Computed values

Lu2Si2O7 [C2/m], Sc substituting for Lu, 25% Sc | r²SCAN0+SOC | calculated maximum bandgap in the neighbourhood of the Fermi energy 7.670 eV | calculated E<sub>gap</sub> (HOMO-LUMO) 7.670 eV [experiment: undoped Lu2Si2O7 (C2/m): optical gap 7.15 eV (10 K, exciton peak in synchrotron VUV luminescence excitation)]
Sc<sub>2</sub>CdSe<sub>4</sub> [I4<sub>1</sub>/amd, No. 141] | hybrid DFT (HSE06) | calculated maximum bandgap in the neighbourhood of the Fermi energy 1.373 eV | calculated E<sub>gap</sub> (HOMO-LUMO) 1.373 eV
CaCr<sub>2</sub>Se<sub>4</sub> [P2/m, No. 10], substitutional Br on the Se site (BrSe) (4-fold site), 1 in 16 | hybrid DFT (HSE06) (remark: doubtful) | calculated maximum bandgap in the neighbourhood of the Fermi energy 0.547 eV
MgZn<sub>3</sub>O<sub>4</sub> [Cmmm, No. 65] | hybrid DFT (HSE06) | calculated maximum bandgap in the neighbourhood of the Fermi energy 3.126 eV | calculated E<sub>gap</sub> (HOMO-LUMO) 3.126 eV [experiment: Mg0.25Zn0.75O (alloy, wurtzite, P63mc): band gap 3.8 eV (film, 300 K, optical absorption)]
In<sub>2</sub>Al<sub>2</sub>BAs<sub>5</sub> [R3m, No. 160], substitutional Hf on the In site (HfIn) (site 2 of 2), 1 in 8 | PBE0 | calculated maximum bandgap in the neighbourhood of the Fermi energy 0.492 eV | calculated E<sub>gap</sub> (HOMO-LUMO) 0.000 eV
SnGe<sub>8</sub>Si<sub>3</sub> [Cm, No. 8] | hybrid DFT (HSE06) | calculated maximum bandgap in the neighbourhood of the Fermi energy 0.703 eV | calculated E<sub>gap</sub> (HOMO-LUMO) 0.703 eV
Ba<sub>2</sub>MnO<sub>3</sub> [C2/c, No. 15], substitutional Sr on the Ba site (SrBa) (site 2 of 2), 1 in 8 | hybrid DFT (HSE06) (remark: not the ground state) | calculated maximum bandgap in the neighbourhood of the Fermi energy 2.671 eV | calculated E<sub>gap</sub> (HOMO-LUMO) 2.671 eV | net spin magnetization integrated over the cell 20 μ_B | highest spin magnetic moment among all atomic sites 4.138 μ_B
thortveitite-type In<sub>2</sub>Ge<sub>2</sub>O<sub>7</sub> | hybrid DFT (HSE06) | calculated maximum bandgap in the neighbourhood of the Fermi energy 3.829 eV | calculated E<sub>gap</sub> (HOMO-LUMO) 3.829 eV [experiment: band gap 4.43 eV]
SrPbHf<sub>2</sub>O<sub>6</sub> [Amm2, No. 38] | r²SCAN+rVV10 | calculated maximum bandgap in the neighbourhood of the Fermi energy 3.935 eV | calculated E<sub>gap</sub> (HOMO-LUMO) 3.935 eV
RuTlF<sub>6</sub> [R-3, No. 148], substitutional Pd on the Ru site (PdRu), 1 in 4 | LC-ωPBE (remark: doubtful: the run may have ended in a false, metastable or unconverged electronic or spin state) | calculated maximum bandgap in the neighbourhood of the Fermi energy 3.690 eV | calculated E<sub>gap</sub> (HOMO-LUMO) 0.000 eV
InGaAl2N4 [I-42m], neutral gallium-on-nitrogen antisite defect, simulation box of 40 atoms | DFT (PBEsol) | calculated maximum bandgap in the neighbourhood of the Fermi energy 1.222 eV | calculated E<sub>gap</sub> (HOMO-LUMO) 0.448 eV
chalcostibite CuSbS2 [Pnma], Mn substituting for Sb, 1 in 8 | HISS | calculated maximum bandgap in the neighbourhood of the Fermi energy 1.603 eV | calculated E<sub>gap</sub> (HOMO-LUMO) 0.000 eV | net spin magnetization integrated over the cell 4 μ_B | highest spin magnetic moment among all atomic sites 4.414 μ_B [experiment: undoped CuSbS2 (Pnma): band gap 1.5 eV]